tetragonal strontium zirconate by vdW-DF-C09 => energy per atom referenced to the Pnma structure 9.29 meV per atom
ordered Zn$_3$P$_{1.5}$As$_{0.5}$ (R$\bar{3}$m, #166) by PET-MAD-S 1.6 (machine-learned potential) (remark: without LO-TO splitting) => maximum zone-center phonon frequency (no LO-TO splitting) 326 cm^-1
Mg3V2As3 (R32) by PBEsol => total magnetic moment per atom 0.6 Bohr magnetons per atom
ordered Ba$_{0.5}$Sr$_{0.5}$TiO$_3$ (P4mm, #99), biaxially strained by +3% in the (001) plane by rigid-ion Morse (force field) => V/N 13 A^3/atom
Ni$_2$Si$_2$Y (I4/mmm, #139), at 8 GPa by PW91 => V/N 14 A^3/atom; vs experiment: Ni2Si2Y (I4/mmm) at ambient pressure: volume = 14.97 Å³/atom (diffraction)
Al$_4$GaN$_6$Y (Cm, #8) by revPBE (remark: doubtful: it includes the strain energy of another functional's geometry) => heat of formation -1.0 eV atom⁻¹
Co3PdGeSi3 (Pm) by revPBE => average DOS within approximately ±0.2 eV of the Fermi level 0.446 states/eV per atom
InN$_6$Sc$_2$Y$_3$ (P2/m, #10), uniaxial strain ∥ [100]: -1.5% by HSEsol => theoretical band gap 1.4 eV
GaN$_3$ScY (P3m1, #156) by PBE => average electron effective mass 0.37 m₀
Ag$_7$Cu$_5$SbSn$_3$ (Pmm2, #25) by SevenNet-l3i5 (machine-learned potential) => heat of formation 0.1 eV atom⁻¹
ordered Sn$_{0.5}$Ge$_{0.5}$O$_2$ (Cmmm, #65), uniaxial strain ∥ [001]: +1% by PBE => longest Sn–X distance (X = first-shell neighbor) 2.101 Å, average Poisson strain -0.354 %
LuO$_8$ScTa$_2$ (Cm, #8), uniaxial strain ∥ [100]: -1% by r2SCAN => theoretical band gap 4.1 eV
WAlN2 (P3m1) by PBE => mass per unit volume 8.787 g/cm3, mean nearest-neighbor separation 1.907 Å, lattice parameter along the a axis 2.997 Å, c lattice constant 5.804 Å, ⟨d$_{NN}$⟩ (Al site, 4-fold coordination) 1.860 Å
Mo$_2$SbTe$_3$ (P3m1, #156), fixed Bi$_2$SbTe$_3$ cell by PBE+D3(BJ) => average DOS within approximately ±0.4 eV of the Fermi level 0.953 states/eV per atom, spin polarisation near the Fermi level 0.10 %, maximum local spin moment 0.179 μ_B
S$_8$Ti$_2$VW (Cmm2, #35) by LDA => V/N 18 A^3/atom
Ag$_5$Y (P6/mmm, #191) by AM05 => DOS at the Fermi level 0.488 states/eV per atom
Pb3Sn2TiO9 (Pm), -0.8% biaxial strain in the (001) plane by PBEsol => longest Pb–X distance (X = first-shell neighbor) 2.757 Å, lattice strain perpendicular to the (001) planes 0.813 %
HgPb (R$\bar{3}$m, #166) by PBE => V/N 29 A^3/atom
antimony (Sb) (P6$_3$/mmc, #194) by LDA (remark: doubtful) => average DOS within approximately ±0.4 eV of the Fermi level 0.480 states/eV per atom
NbO$_6$Sr$_2$Ti (P4/mmm, #123) by r2SCAN (remark: doubtful: it includes the strain energy of another functional's geometry) => heat of formation -3.3 eV atom⁻¹
GaSb (Pa-3) by MACE-MPA-0 (machine-learned potential) (remark: doubtful: it includes the strain energy of another functional's geometry) => heat of formation -0.1 eV atom⁻¹; vs experiment: GaSb (F-43m): formation enthalpy = -41.8 kJ/mol (298 K)
ordered Ba$_{0.5}$Sr$_{0.5}$Hf$_{0.5}$Ti$_{0.5}$O$_3$ (Pmmm, #47) by PBEsol => average electron effective mass 0.62 m₀
Ba$_3$SeSi (P3m1, #156), fixed Sr$_3$SiSe cell by PBE (remark: without LO-TO splitting) => maximum zone-center phonon frequency (no LO-TO splitting) 250 cm^-1
B$_5$InN$_3$P$_3$ (Amm2, #38) by LDA => theoretical band gap 0.0 eV